First-principles data

According to r2SCAN meta-GGA, a sheet of Ga2SeS (remark: without LO-TO splitting) has a highest phonon wavenumber at q = 0 (without LO–TO splitting) of 340 cm-1.

According to SevenNet-l3i5 (machine-learned potential), HfFe2 (space group Fd-3m) (remark: without LO-TO splitting) has a highest phonon wavenumber at q = 0 (without LO–TO splitting) of 355 cm-1.

At the DFT (PBEsol) level, L10 PdPt (space group #123) (remark: without LO-TO splitting) shows a highest phonon wavenumber at q = 0 (without LO–TO splitting) of 216 cm-1.

Experiment gives BAs (F-43m) a highest zone-centre phonon of 698 cm⁻¹ (zinc blende, single crystal, 294 K, Raman spectroscopy). According to DFT (PBEsol), cubic boron monoarsenide (remark: without LO-TO splitting) has a highest phonon wavenumber at q = 0 (without LO–TO splitting) of 691 cm-1.

When Si0.5Ge0.5 (diamond-type random alloy, Fd-3m) is measured, the highest zone-centre phonon is 490 cm⁻¹ (film, 300 K, Raman scattering). At the DFT (PBEsol) level, SiGe (space group P3m1) (remark: without LO-TO splitting) shows a highest phonon wavenumber at q = 0 (without LO–TO splitting) of 476 cm-1.

According to PET-OMat-S (machine-learned potential), HfWNb2N4 (space group P2/m) (remark: without LO-TO splitting) has a highest phonon wavenumber at q = 0 (without LO–TO splitting) of 539 cm-1.

As measured, NbOI2 (C2) has a highest zone-centre phonon of 612 cm⁻¹ (Raman). At the MACE-MPA-0+D3(BJ) (machine-learned potential) level, monoclinic niobium oxydiiodide (space group #5) (remark: without LO-TO splitting) shows a highest phonon wavenumber at q = 0 (without LO–TO splitting) of 431 cm-1.

At the r2SCAN meta-GGA level, alpha2-trititanium aluminide (+1.2% [0001]/[1-100] shear strain) (remark: without LO-TO splitting) shows a highest phonon wavenumber at q = 0 (without LO–TO splitting) of 323 cm-1.